Simulation summary

According to rVV10, Ge$_3$Sc$_6$Sb$_6$As$_2$Te$_{19}$ (P31m) (middle dopant–dopant configuration) has a lattice constant a of 7.362 Å, a lattice constant c of 23.51 Å and a shortest distance between the two As atoms of 4.250 Å.
At the DFT (PBE) level, Al2TaNbO8 (Cmmm) shows a mean electron effective mass of 0.91 m_e.
At the DFT (PBE) level, WMoO6 (P4mm) shows a volume of 14.4 Å³/atom.
According to DFT (PBE), the (100) face of iron trigallide (FeGa$_3$) (P4$_2$/mnm) (12.4 Å slab) (remark: doubtful: it includes the strain energy of another functional's geometry) has a surface energy of 1.77 J/m2.
At the DFT (PBEsol) level, ZnMgHF$_3$ (Cmcm) shows a shear modulus (Hill average) of 38.15 GPa, a Young's modulus (Hill average) of 99.91 GPa, a Poisson's ratio (Hill average) of 0.309, a longitudinal speed of sound in a polycrystal of 6.037 km/s and a transverse speed of sound in a polycrystal of 3.171 km/s.
At the DFT (r2SCAN) level, the (110) surface of NiCu2 (Fm-3m) (11.3 Å film) shows a calculated band gap of 0.00 eV.
According to DFT (r2SCAN), CdPbCs$_2$Br$_5$Cl (Pmmm) has a mean distance from Cl to its 2 nearest neighbours of 2.858 Å.
At the HSE06@PBE level, the (10-10) face of wurtzite aluminum phosphide (13.4 Å slab) shows an electron affinity of 3.67 eV.
At the DFT (PBE) level, the (100) surface of Ni2AlSb (Pmn21) (3.9 Å film) shows a work function of 4.44 eV.
At the MACE-MPA-0 (machine-learned potential) level, a neutral palladium-site vacancy (VPd) in PdPt$_3$Si$_4$ (Pm) (32-atom simulation cell, with respect to the elemental phases) shows a formation energy of 1.71 eV.
According to PET-MAD-S 1.6 (machine-learned potential), a neutral niobium-site vacancy (VNb) in NbZrC$_2$ (R-3m) (28-atom simulation cell, with respect to the elemental phases) has a formation energy of 6.65 eV.
At the HSE06+D3(BJ) level, the (110) face of chalcopyrite cadmium tin arsenide (I-42d) (4.3 Å slab) shows a calculated band gap of 1.69 eV. Experiment gives bulk CdSnAs2 (chalcopyrite, I-42d) a band gap of 0.26 eV (298 K).
According to hybrid DFT (HSE06), the (001) face of open-framework silicon (Si24) (H-terminated 19.0 Å slab) has an ionization energy of 4.72 eV.
At the Vashishta (force field) level, orthorhombic tridymite (silica) (C222$_1$) shows a volume of 14.4 Å³/atom. Measurements on it find a volume of 15.08 Å³/atom (diffraction).
At the DFT-LDA level, zinc-blende InSb (F-43m) shows a bulk modulus of 48 GPa. When InSb (F-43m) is measured, the bulk modulus is 47.4 GPa (zincblende).
According to rev-vdW-DF2, Al$_2$InTlBr$_8$ (P-1) has an energy of mixing from TlAlBr4 and InAlBr4 in the C2/m structure of 0.090 meV/atom.
At the DFT (PBEsol) level, a platinum substitutional on iron (PtFe) in tetrataenite (FeNi) (substituted fraction x = 1/16) shows a lattice constant a of 2.483 Å, a lattice constant c of 3.547 Å, a mean distance from the doped site to its 12 nearest neighbours of 2.529 Å and a change in volume per atom of 1.561 %.
According to optB88-vdW, ZrHf$_2$S$_4$Te$_2$ (C2/m) has a hole mass (harmonic mean over directions) of 0.314 m_e.
According to DFT (r2SCAN), a nitrogen substitutional on oxygen (NO) (3-fold site) in monoclinic barium bismuthate (C2/m) (16.7% N-doped) (remark: doubtful) has a lattice constant c of 6.193 Å.
At the SevenNet-0 (machine-learned potential) level, the (100) face of gamma-triphosphorus pentanitride (3.9 Å slab) shows a surface energy of 1.65 J/m2.
At the DFT (r2SCAN) level, SnTiZrPb$_3$O$_9$ (Pm) shows a mean distance from Ti to its 5 nearest neighbours of 1.958 Å and a mean distance from Sn to its 5 nearest neighbours of 2.049 Å.
At the PET-OMat-S (machine-learned potential) level, a neutral cadmium-site vacancy (VCd) (site 2 of 2) in Al$_8$Cd$_2$PtNi (P2/m) (24-atom simulation cell, with respect to the elemental phases) shows a formation energy of 0.21 eV.
At the PET-MAD-S 1.6 (machine-learned potential) level, SnPtTe4 (Imma) (remark: without LO-TO splitting) shows a highest zone-center phonon frequency of 171 cm-1.
According to WC, the (110) surface of CoPd2Ni (Pmm2) (8.5 Å film) (remark: doubtful: it includes the strain energy of another functional's geometry) has a surface energy of 2.00 J/m2.
According to SevenNet-l3i5+D3(BJ) (machine-learned potential), a bismuth substitutional on selenium (BiSe) in Mo$_2$SeTe$_3$ (P3m1) (substituted fraction x = 1/4) has a substitution energy of 1.57 eV.
According to DFT-LDA, the (100) face of CuZrSiAs (P4/nmm) (3.7 Å slab) has a work function of 4.79 eV.
According to PBE+D3(BJ), a neutral sulfur-site vacancy (VS) (site 2 of 2) in GeSSe (P3m1) (24 atoms per supercell) has a net spin moment of the cell of 0.083 μB and a largest spin moment on one atom of 0.012 μB.
At the PET-OMAD-S (machine-learned potential) level, the (100) surface of NaGa4 (I4/mmm) (8.4 Å film) shows a surface energy of 0.59 J/m2.
According to DFT (PBEsol), a slab cut parallel to the (111) plane of tantalum (Ta) (approximately 10 Å thick) has a density of states within about 0.2 eV of the Fermi level of 1.251 states/eV per atom.
At the PET-OMat-S (machine-learned potential) level, a neutral silicon-site vacancy (VSi) in barium disilicide (BaSi$_2$) (P6/mmm) (Ba-rich case, periodic cell with 36 atoms) shows a formation energy of -0.13 eV.
According to HSE06@PBE, a free-standing 2D crystal of Bi$_2$SeTe$_2$ (R3m) (layer number N = 1) (remark: doubtful) has an ionization energy of 6.15 eV.
At the DFT (PBEsol) level, a neutral Ga vacancy in In2GaAlO6 (R3) (40-atom cell, from the pure elements) shows a formation energy of 9.21 eV.